Computed values

Fe$_5$Pt$_2$PdNi$_2$ (P4/mmm), (100) biaxial strain, ε = -2.4% / DFT-PBEsol / theoretical band-gap energy: 0.00 eV
SrY2Te4 (P2/m) / PET-OMAD-S (machine-learned potential) (remark: without LO-TO splitting) / ω$_{max}$(Γ): 188 cm-1
Ca$_2$La$_3$YO$_8$ (Amm2) / DFT-HSE06 / theoretical min. direct gap: 3.979 eV / median photon energy of the optical transitions: 8.996 eV
NbRh$_2$Al (Fm-3m) / DFT-r2SCAN / ρ: 9.066 g/cm^3 / mean NN distance: 2.686 Å / unit cell dimension a: 6.203 Å / mean bond length between the Rh site and its 8 nearest neighbours: 2.686 Å
thiourea (P-42$_1$m) / HSE06+D3 / V/N: 12.5 Å³ per atom
Mn$_3$IrRhSe$_8$ (Cm), external pressure of 4 GPa / HSEsol (remark: not the ground state; doubtful: this method may have relaxed the cell to another structure than the given one) / V/N: 19.6 Å³ per atom
MoIr (Pnma), -3% uniaxial strain along [001] / PET-OMAD-S (machine-learned potential) / V/N: 14.4 Å³ per atom; vs lab value: unstrained MoIr (Pmma): volume 14.64 Å³/atom (diffraction)
ordered Ga$_{0.25}$Al$_{0.75}$P$_{0.5}$As$_{0.5}$ (Amm2), (010) biaxial strain, ε = -2.4% / GFN1-xTB (tight binding) / V/N: 21.2 Å³ per atom
Mo2NbSnS8 (Amm2), -2.4% uniaxial strain along [001], other dimensions held / rVV10 / DOS near E$_F$ (about ±0.4 eV): 0.446 states/eV per atom / ΔE vs. the undeformed cell: 4.532 meV atom⁻¹ / stress along the uniaxial loading direction (positive for tension): -2.977 GPa
ZrSn$_2$S$_6$ (P-31m), ordered, space group P-31m, 33% unlike pairs / rev-vdW-DF2 / energy difference ΔE with respect to the P-31m arrangement having 67% dissimilar-atom pairs: -48.46 meV atom⁻¹
ordered CsCaAs$_{0.5}$Sb$_{0.5}$ (P4mm) / SCAN+rVV10 (remark: doubtful: it includes the strain energy of another functional's geometry) / E$_{form}$: -0.98 eV/atom
Ca$_2$ZnO$_3$ (P-3m1) / vdW-DF-C09 / B$_0$: 129 GPa
MnAu$_2$ (C2/m) / SevenNet-0 (machine-learned potential) (remark: doubtful: it relaxed to a cell whose proportions differ from the given one's by over 8%) / V/N: 17.0 Å³ per atom
MgMnIr$_2$ (R-3m) / CHGNet 0.3.0 (machine-learned potential) / V/N: 14.3 Å³ per atom
Rb2KAg3Sb2 (R-3m) / DFT-r2SCAN / unit cell dimension a: 6.355 Å / c lattice constant: 22.91 Å / ρ: 4.830 g/cm^3 / mean NN distance: 3.122 Å
magnesium scandium sulfide thiospinel, uniaxial strain ε = +3% along [001] / DFT-PBEsol / lowest optical-branch frequency at the BZ center (negative for an imaginary mode): 85.46 cm-1 / mean electronic dielectric constant ε$_∞$: 6.618 / long-wavelength refractive index n$_∞$ averaged over polarisation directions: 2.572